Calculations on Al2PAs (R3m, #160) ((0001) plane strained biaxially by +0.5%) with PBEsol yield a cell volume per atom of 21.8 Å3/atom.

With CHGNet 0.3.0 (machine-learned potential), we obtain for PbZr3O4F6 (Fm-3m, #225) ((001) plane strained biaxially by -0.75%) a cell volume per atom of 12.1 Å3/atom.

With PBE+D3(BJ), we obtain for CuSn2ZnO4 (P4mm, #99) (at 1.5 gigapascals) a cell volume per atom of 14.0 Å3/atom.

With PET-OMat-S (machine-learned potential), we obtain for CrCo3Si4 (R3, #146) a cell volume per atom of 11.3 Å3/atom.

Calculations on PtAgCuAl (Pmmm, #47) (+1.6% [010] uniaxial strain) with PBEsol yield a cell volume per atom of 14.3 Å3/atom.

With PET-OMAD-S (machine-learned potential), we obtain for simple cubic elemental tin a cell volume per atom of 27.8 Å3/atom. Measurements on Sn (I41/amd) find a volume of 27.06 Å³/atom (298 K, diffraction).

With r2SCAN, we obtain for orthorhombic PVO4 (Cmcm, #63) ((001) plane strained biaxially by -2.25%) a cell volume per atom of 10.5 Å3/atom. When unstrained PVO4 (Cmcm) is measured, the volume is 10.65 Å³/atom (diffraction).

Calculations on CaBaZr2O6 (P4/mmm, #123) with rigid-ion Morse (force field) yield a cell volume per atom of 14.4 Å3/atom.

With PBE, we obtain for Cs3KRb2Cl3Br3 (Cmm2, #35) ((010) plane strained biaxially by +1.2%) a cell volume per atom of 37.0 Å3/atom.

Calculations on Cs2BaSnI6 (P4/m, #83) with PBEsol yield a cell volume per atom of 49.5 Å3/atom.

With GFN1-xTB (tight binding), we obtain for WMoS2Se2 (P-6m2, #187) ((0001) plane strained biaxially by +1.2%) (remark: doubtful: it relaxed to a cell whose proportions differ from the given one's by over 8%) a cell volume per atom of 18.6 Å3/atom.

Calculations on Cs4MnAs2Cl12 (R-3m) (+1.5% uniaxial strain along [1-100]) with PET-OMat-S+D3(BJ) (machine-learned potential) yield a cell volume per atom of 29.6 Å3/atom.

Calculations on MgZnO2 (P3m1, #156) ((0001) plane strained biaxially by -1.5%) with PBEsol yield a cell volume per atom of 11.7 Å3/atom.

Calculations on InGaN2 (P3m1, #156) with PBEsol yield a cell volume per atom of 13.4 Å3/atom.

Calculations on Zr4TiN5 (R-3m, #166) ((0001) plane strained biaxially by +0.5%) with PBEsol yield a cell volume per atom of 11.4 Å3/atom.

With EAM (force field), we obtain for MgAg (R-3m, #166) (remark: doubtful: it relaxed to a cell whose proportions differ from the given one's by over 8%) a cell volume per atom of 19.5 Å3/atom. Experimentally, MgAg (Pm-3m) has a volume of 18.00 Å³/atom (diffraction).